{"compound": "SrReF6", "space_group": "R-3m", "method": "TM", "largest local magnetic moment (spin contribution) [μB]": 2.476}
{"compound": "Rb2LiCrI6", "space_group": "P-3m1", "system": "-2.25% biaxial strain in the (0001) plane", "method": "DFT-HSE06", "largest local magnetic moment (spin contribution) [μB]": 3.154}
{"compound": "AgCoTiO4", "space_group": "Pnma", "method": "PBE+U", "largest local magnetic moment (spin contribution) [μB]": 3.060}
{"compound": "Cs2CrF5", "space_group": "P4/mmm", "method": "DFT-r2SCAN", "largest local magnetic moment (spin contribution) [μB]": 2.834}
{"compound": "CoPtPd2", "space_group": "I-4m2", "system": "on the lattice of CoPtNi2", "method": "HSE12", "largest local magnetic moment (spin contribution) [μB]": 2.428}
{"compound": "dibarium ferrite", "space_group": "P4/mmm", "method": "DFT-HSE06", "remark": "not the ground state", "largest local magnetic moment (spin contribution) [μB]": 4.058, "experimental value": "BaFeO2.5 (monoclinic vacancy-ordered perovskite, P21/c): ordered moment = 3.8 μB (for Fe, 300 K, neutron powder diffraction)"}
{"compound": "CaMnF6", "space_group": "P312", "method": "DFT-HSE06", "largest local magnetic moment (spin contribution) [μB]": 2.877}
{"compound": "CuS2C2O6F6", "space_group": "P-1", "system": "-1.5% uniaxial strain along [010], other dimensions held", "method": "r²SCAN+D3(BJ)", "largest local magnetic moment (spin contribution) [μB]": 0.742, "strain energy [meV atom⁻¹]": 0.827, "uniaxial stress (tension positive) [GPa]": -0.616}
{"compound": "CrPSiO", "space_group": "Pmc21", "method": "DFT-HSE06", "remark": "not the ground state", "largest local magnetic moment (spin contribution) [μB]": 4.112}
{"compound": "Sr2CrO3H", "space_group": "Immm", "method": "rVV10+U", "remark": "not the ground state", "largest local magnetic moment (spin contribution) [μB]": 2.798}
{"compound": "FePdSe4", "space_group": "C2/m", "system": "spins up-up-down", "method": "MS1", "largest local magnetic moment (spin contribution) [μB]": 1.164}
{"compound": "W2VSe4Te2", "space_group": "P3m1", "method": "DFT-HSE06", "largest local magnetic moment (spin contribution) [μB]": 1.309}